PuCoGa (C2/m)
functional: r²SCAN
cell volume per atom: 18 Å3/atom

orthorhombic Cu<sub>9</sub>K<sub>2</sub>S<sub>6</sub> (No. 25)
functional: r²SCAN
cell volume per atom: 18 Å3/atom

hexagonal BaGe<sub>4</sub>O<sub>9</sub> (barium tetragermanate) (No. 188)
functional: r²SCAN
cell volume per atom: 14 Å3/atom
experiment: BaGe4O9 (P3): volume = 13.17 Å³/atom (diffraction)

cubic ZnTe (zinc telluride) (No. 216)
functional: r2SCAN+D4
cell volume per atom: 28 Å3/atom
experiment: volume = 28.22 Å³/atom (diffraction)